Calculated properties

[r2SCAN] rock-salt SrO (space group Fm-3m), no spin: theoretical band gap = 3.80 eV [measured: SrO (Fm-3m): band gap 5.7 eV]
[r2SCAN] SrCa5O6 (space group C2/m): energy of formation = -3.16 eV per atom
[r2SCAN] Ag2ZrSe3 (space group C2/m): volume = 24.1 Å³ per atom
[r2SCAN] LaY15Au16 (space group Fm-3m), (111)-oriented surface: surface energy = 1.12 J/m²
[r2SCAN] Pr3SnN (space group Pm-3m): bulk modulus = 82 GPa
[r2SCAN] TiNb2C2 (space group C2/c), isolated Cl impurity: heat of solution of Cl on C's site = 1.08 eV, heat of solution of Cl on C's site at saturation = 3.68 eV, change of volume by one atom of Cl on C's site = 7.1 Å³
[r2SCAN] Sb2F7 (space group P21/m): net moment = 0.00 μB per atom
[r2SCAN] TiGaGe (space group Cmcm), (131)-oriented surface: surface energy = 1.32 J/m²
[r²SCAN+rVV10] In3Se4 (space group C2/m): shear modulus = 17 GPa, Young's modulus = 44 GPa
[r2SCAN] Li2ZnF4 (space group P4122): volume = 10.2 Å³ per atom
[r²SCANh] Mg16RhSn15O48 (space group R3): density = 5.67 g/cm³, energy above competing phases = 19 meV/atom
[r²SCAN+rVV10] AuRhTe4 (space group P2/m), (100)-oriented surface: work function = 5.20 eV
[r²SCAN+rVV10] BiIn4Te3 (space group I4/mmm): density = 7.35 g/cm³, energy above competing phases = 26 meV/atom, cohesive energy = 2.89 eV/atom, states at Fermi level = 0.35 per eV per atom
[r²SCAN+rVV10] Cs6MgTe4 (space group P63mc), neutral Mg vacancy (VMg), Mg-rich: defect formation energy = 3.90 eV
[r2SCAN] NdIr2Zn9 (space group I41/amd), (112)-oriented surface: surface energy = 1.29 J/m²
[r2SCAN] La3Ni3Si (space group C2/m), (20-1) surface: adsorption energy of whole CH4 in r2SCAN = -0.14 eV
[r²SCANh] Ga16Al15BAs32 (space group I-42m): volume = 22.4 Å³ per atom
[HSE06 (on a learned potential's structures, which DFT didn't relax again where its forces were small, with any size correction from that potential's own relaxations, and in HSE06's lattice)] Na2NiF4 (space group Pbam), ion: F, by: vacancy, directions: 1: migration barrier for F by vacancies along the easiest path, by HSE06 = 0.459 eV
[r2SCAN] Ru5PtGa6 (space group Immm): density = 11.38 g/cm³, energy above competing phases = 0 meV/atom, cohesive energy = 4.94 eV/atom, states at Fermi level = 0.50 per eV per atom
[r2SCAN] Pr7P5Te (space group Cmcm): energy of formation = -1.65 eV per atom
[r²SCAN+D4] GeSi2As3 (space group Cm), (001)-oriented surface: surface energy = 0.12 J/m²
[r2SCAN] ScPd5Te (space group P4/mmm), (001)-oriented surface: work function = 5.05 eV
[r2SCAN] Y2IrO6 (space group P212121), (101)-oriented surface (remark: on (101), next to O and Y): barrier to splitting gaseous H2 in r2SCAN = 0.042 eV, barrier to splitting adsorbed H2 in r2SCAN = 0.23 eV, transition-state energy for splitting H2 in r2SCAN = 0.04 eV, energy of H2's fragments side by side in r2SCAN = -0.42 eV
[r2SCAN] antiperovskite Ca3AuN, (100)-oriented surface: adsorption energy of O by r2SCAN = -3.04 eV